Compound  Symmetry  Case  Functional  Remark  Result  expt.
SbAs  R3m  -  LDA  without LO-TO splitting  highest Γ-point phonon frequency 179 cm^-1  -
IrCo  R-3m  -2.4% uniaxial strain along [0001]  MACE-MPA-0 (machine-learned potential)  -  atomic volume 12.8 Å^3/atom  -
Fe5Si3  P63/mcm  -  PBEsol  -  net magnetization 0.97 Bohr magnetons per atom  saturation moment per atom = 0.606 μB (D8_8 (Mn5Si3 type), 0 K)
β-GeTe  -  -  r2SCAN  -  atomic volume 26.7 Å^3/atom  volume = 27.16 Å³/atom (diffraction)
As2AlB3N6  P3m1  -  rev-vdW-DF2  -  atomic volume 10.8 Å^3/atom  -
La2Ge  P63/mmc  -  PBEsol  -  density of states within about 0.2 eV of the Fermi energy 1.402 states/eV per atom  -
B4NPAs2  R3m  -  r2SCAN  doubtful: it includes the strain energy of another functional's geometry  heat of formation -0.03 eV/atom  -
cubic perovskite SrNbO3  Pm-3m  -0.75% biaxial strain in the (110) plane  PBEsol  -  density of states within about 0.2 eV of the Fermi energy 0.232 states/eV per atom; elastic strain energy 1.484 meV atom⁻¹; mean biaxial stress (tension positive) -2.363 GPa  -
Cu3AsS4  Pmn21  -  PBEsol  -  unit-cell edge length a 7.333 Å; b-axis length 6.363 Å; c 6.088 Å; density 4.605 g/cm3; average nearest-neighbor distance 2.248 Å; shortest bond length from Cu to its first coordination sphere 2.244 Å  a = 7.413, b = 6.44, c = 6.158 Å (diffraction, on the paper's own axes), density = 4.5 g/cm³ (enargite, specific gravity)
KH2PO3S  Cm  +2% (100) biaxial strain  PBEsol  -  largest K–ligand distance in the first coordination shell 3.156 Å; strain along the (100) plane normal -1.831 %  -
Sn7Si5  P3m1  (0001) plane strained biaxially by -3%, remaining dimensions unchanged  PBEsol  doubtful  elastic strain energy 21.03 meV atom⁻¹  -
PtPdF8  C2  -  SCAN  doubtful: it includes the strain energy of another functional's geometry  heat of formation -1.43 eV/atom  -